BaSc2ZrO6 (No. 123) | rSCAN | volume 12.9 Å³ per atom
CuAu-type NaBi | SevenNet-l3i5 (machine-learned potential) | lowest optical phonon at the zone centre (negative if imaginary) 76.40 cm⁻¹
wurtzite MgS (P63mc), -1.6% biaxial strain in the (0001) plane | PET-OMat-S (machine-learned potential) | volume 22.7 Å³ per atom [observed: unstrained MgS (Fm-3m): volume 17.61 Å³/atom (diffraction)]
LuF3 (P-3m1) | PBE+D3 | mean electronic relative permittivity 2.372 | long-wavelength refractive index (mean over directions) 1.540 | birefringence (extraordinary less ordinary index) 0.000 [observed: LuF3 (Pnma): electronic permittivity 2.367 (along b, 295 K, polarized infrared reflectance), refractive index 1.525 (at 589 nm)]
CdZn5OTe5 (No. 156) | DFT-PBEsol | energy of formation -0.38 eV per atom
strontium aluminum niobate (No. 123) | DFT-PBE (remark: doubtful) | mean electron mass 0.39 electron masses
WMoO6 (No. 74) | PBE+U (remark: doubtful) | mean electron mass 0.26 electron masses
PtSi3P2 (P1) | DFT-r2SCAN | energy of formation -0.46 eV per atom